Computed values

MACE-MPA-0 (machine-learned potential) predicts that Li2NbBiS6 (R-3) (remark: doubtful: it relaxed to a cell whose proportions differ from the given one's by over 8%) has a stiffness matrix element C44 of 17.20 GPa, a ν_VRH of 0.321, a speed of sound (longitudinal, polycrystalline) of 3.746 km s⁻¹, an aggregate shear-wave velocity VS of 1.924 km s⁻¹ and a Debye temperature derived from elastic moduli of 232.7 K. PET-OMat-S (machine-learned potential) predicts that Mn2CoPd (P4/mmm) has a stiffness matrix element C44 of 94.07 GPa, a ν_VRH of 0.313, a speed of sound (longitudinal, polycrystalline) of 5.306 km s⁻¹, an aggregate shear-wave velocity VS of 2.769 km s⁻¹ and a Debye temperature derived from elastic moduli of 387.6 K. PET-OMat-S (machine-learned potential) gives Ni2Y2SiTe (R3m) a stiffness matrix element C44 of 58.89 GPa, a ν_VRH of 0.267, a speed of sound (longitudinal, polycrystalline) of 4.884 km s⁻¹, an aggregate shear-wave velocity VS of 2.754 km s⁻¹ and a Debye temperature derived from elastic moduli of 335.6 K. PET-OMat-S (machine-learned potential) predicts that TcReO6 (P4/mmm) has a stiffness matrix element C44 of 68.58 GPa. MACE-MPA-0 (machine-learned potential) gives CoNiAl4 (P4/nmm) a stiffness matrix element C44 of 48.80 GPa. GFN1-xTB (tight binding) predicts that ordered Si0.5Sn0.5 (P-6m2) has a stiffness matrix element C44 of 19.96 GPa, a ν_VRH of 0.351, a hardness (Vickers, empirical estimate) of 3.455 GPa, a speed of sound (longitudinal, polycrystalline) of 4.721 km s⁻¹, an aggregate shear-wave velocity VS of 2.262 km s⁻¹ and a Debye temperature derived from elastic moduli of 251.6 K. SevenNet-0 (machine-learned potential) predicts that ZrHfC2O8 (I-4m2) has a stiffness matrix element C44 of 109.9 GPa, a ν_VRH of 0.325, a speed of sound (longitudinal, polycrystalline) of 6.938 km s⁻¹, an aggregate shear-wave velocity VS of 3.537 km s⁻¹ and a Debye temperature derived from elastic moduli of 553.0 K. GGA-PBE gives B2 AlRu a stiffness matrix element C44 of 123.3 GPa, a ν_VRH of 0.274, a speed of sound (longitudinal, polycrystalline) of 6.617 km s⁻¹, an aggregate shear-wave velocity VS of 3.694 km s⁻¹ and a Debye temperature derived from elastic moduli of 512.5 K. Measurements on it find a Poisson's ratio of 0.28 (polycrystal, experimental column of Table 8). SevenNet-l3i5 (machine-learned potential) gives ordered AlP0.5As0.5 (R3m) a stiffness matrix element C44 of 30.84 GPa, a ν_VRH of 0.301, a hardness (Vickers, empirical estimate) of 5.380 GPa, a speed of sound (longitudinal, polycrystalline) of 6.438 km s⁻¹, an aggregate shear-wave velocity VS of 3.438 km s⁻¹ and a Debye temperature derived from elastic moduli of 407.9 K. GGA-PBEsol predicts that Ni3Sb (Pm-3m) has a stiffness matrix element C44 of 76.83 GPa, a ν_VRH of 0.336, a speed of sound (longitudinal, polycrystalline) of 5.365 km s⁻¹, an aggregate shear-wave velocity VS of 2.666 km s⁻¹ and a Debye temperature derived from elastic moduli of 384.1 K. GGA-PBE gives vacancy-ordered double perovskite MoCs2Cl6 a stiffness matrix element C44 of 5.03 GPa, a maximum local spin moment of 1.654 μB, a ν_VRH of 0.320, a speed of sound (longitudinal, polycrystalline) of 2.063 km s⁻¹, an aggregate shear-wave velocity VS of 1.062 km s⁻¹ and a Debye temperature derived from elastic moduli of 110.5 K. rigid-ion Morse (force field) predicts that Sn2GeSiO8 (P-4m2) has a stiffness matrix element C44 of 33.53 GPa, a ν_VRH of 0.394, a speed of sound (longitudinal, polycrystalline) of 6.735 km s⁻¹, an aggregate shear-wave velocity VS of 2.818 km s⁻¹ and a Debye temperature derived from elastic moduli of 330.9 K. MACE-MPA-0 (machine-learned potential) gives Al2PN (P-4m2) a stiffness matrix element C44 of 79.85 GPa. GGA-PBE predicts that Pd (Fm-3m) has a stiffness matrix element C44 of 64.79 GPa, a ν_VRH of 0.382, a speed of sound (longitudinal, polycrystalline) of 4.423 km s⁻¹, an aggregate shear-wave velocity VS of 1.934 km s⁻¹ and a Debye temperature derived from elastic moduli of 261.9 K. Measurements on it find a C44 of 72 GPa (cubic, single crystal, 298 K, adiabatic), a Poisson's ratio of 0.39 (296 K, annealed), a longitudinal speed of sound of 4540 m/s (fcc, 293 K), a transverse speed of sound of 1900 m/s (fcc) and a Debye temperature of 267 K. GFN1-xTB (tight binding) gives 2H-InAs a stiffness matrix element C44 of 11.33 GPa, a ν_VRH of 0.373, a hardness (Vickers, empirical estimate) of 2.218 GPa, a speed of sound (longitudinal, polycrystalline) of 3.601 km s⁻¹, an aggregate shear-wave velocity VS of 1.619 km s⁻¹ and a Debye temperature derived from elastic moduli of 178.8 K. As measured, InAs (F-43m) has a Poisson's ratio of 0.28 (polycrystal), a Knoop hardness of 380 kgf/mm² (25 g load, orientation-dependent), a longitudinal speed of sound of 4.2 km/s and a transverse speed of sound of 2.35 km/s. As measured, InAs (cubic, F-43m) has a Debye temperature of 248 K (300 K). PET-OMAD-S (machine-learned potential) gives Cu4S2SeTe (R3m) a stiffness matrix element C44 of 11.79 GPa.